Simulation summary

* HfSO₅ [Pnma, no. 62]: SevenNet-l3i5 (machine-learned potential) cell volume per atom 16.0 Å^3/atom
* SnO₂ [P6₂22, no. 180]: SevenNet-0 (machine-learned potential) cell volume per atom 23.4 Å^3/atom [measured: SnO2 (P42/mnm): volume = 11.97 Å³/atom (diffraction)]
* Fe₂LaP₂ [I4/mmm, no. 139]: DFT (PBEsol) cell volume per atom 15.3 Å^3/atom
* Co₃Fe [P6̄m2, no. 187]: EAM (force field) cell volume per atom 11.2 Å^3/atom
* SrCsBrCl₂ [P4mm, no. 99]: PET-MAD-S 1.6 (machine-learned potential) cell volume per atom 38.9 Å^3/atom
* ordered CdS₀.₅Se₀.₅ [P4/mmm, no. 123]: r2SCAN meta-GGA cell volume per atom 21.7 Å^3/atom
* PbGeSi6C6Sn2 [Pm]: rVV10 cell volume per atom 16.1 Å^3/atom
* SnIn₃ [Cm, no. 8]: PET-OMat-S (machine-learned potential) cell volume per atom 31.1 Å^3/atom
* half-Heusler NiDySb: DFT (PBEsol) cell volume per atom 20.6 Å^3/atom [measured: volume = 20.92 Å³/atom (diffraction)]
* NbNaO₃ [R3c, no. 161]: DFT (PBEsol) cell volume per atom 11.9 Å^3/atom [measured: volume = 11.93 Å³/atom (84 K, diffraction)]
* Na₂SbPN₄ [I4̄, no. 82]: DFT (PBEsol) cell volume per atom 13.0 Å^3/atom
* SnZnS₂ [R3m, no. 160]: rev-vdW-DF2 cell volume per atom 24.9 Å^3/atom
* CNH₆F [R3m, no. 160]: PBE+D3(BJ) cell volume per atom 8.3 Å^3/atom
* BiAuAgK₄Sb [Cm, no. 8]: PET-OMat-S+D3(BJ) (machine-learned potential) cell volume per atom 33.3 Å^3/atom
* LaSO [Cmce]: DFT (PBE) cell volume per atom 19.7 Å^3/atom [measured: volume = 19.43 Å³/atom (diffraction)]
* MgCaC₄ [Cm, no. 8]: DFT (PBE) cell volume per atom 14.3 Å^3/atom